Calculated properties

Crystal & Space group & System & Theory & Calculated band gap E$_{g}$ [eV] & measured \\
\hline
hexagonal InGaAlAs$_{3}$ & P6$_{3}$mc, no. 186 & - & DFT-LDA & 0.0 & - \\
monoclinic AgIn & C2/m, no. 12 & (100)-oriented surface, 14.4 Å thick & WC & 0.0 & - \\
Fe2PtPd & Pmmm & - & vdW-DF & 0.0 & - \\
monoclinic GaAl$_{2}$ & C2/m, no. 12 & (100)-oriented surface, 14.0 Å thick & DFT (PBEsol) & 0.0 & - \\
Bi2O2Se & I4/mmm & (101) surface, 3.7 Å film & PBE+D3(BJ) & 1.7 & - \\
monoclinic W$_{3}$Mo$_{4}$ & C2/m, no. 12 & (110)-oriented surface, 12.9 Å thick & DFT (PBEsol) & 0.0 & - \\
CdI2-type SnSe$_{2}$ & - & free-standing 2D crystal, 2L & PBEsol+D3(BJ) & 0.6 & bulk SnSe2 (trigonal, P-3m1): band gap = 0.97 eV (indirect) \\
tetragonal PbSn$_{3}$O$_{4}$ & P4mm, no. 99 & free-standing 2D crystal, 1-layer slab & HSE06@PBE & 3.6 & - \\
rhombohedral ordered Ga$_{0.5}$Al$_{0.5}$N & R3m, no. 160 & (11-20)-oriented surface, 9.4 Å thick & DFT (PBEsol) & 2.0 & - \\
orthorhombic ordered Zr$_{0.5}$Ti$_{0.5}$O$_{2}$ & Pmn2$_{1}$, no. 31 & (100)-oriented surface, 3.9 Å thick & HSE06+D3(BJ) & 5.9 & bulk Zr0.5Ti0.5O2 (alloy, Pbcn): band gap = 3.65 eV (diffuse reflectance at room temperature) \\
orthorhombic GaBP$_{2}$ & Pmc2$_{1}$, no. 26 & - & PBEsol0 & 1.4 & - \\
tetragonal VMnP & P4/nmm, no. 129 & - & DFT (PBEsol) & 0.0 & - \\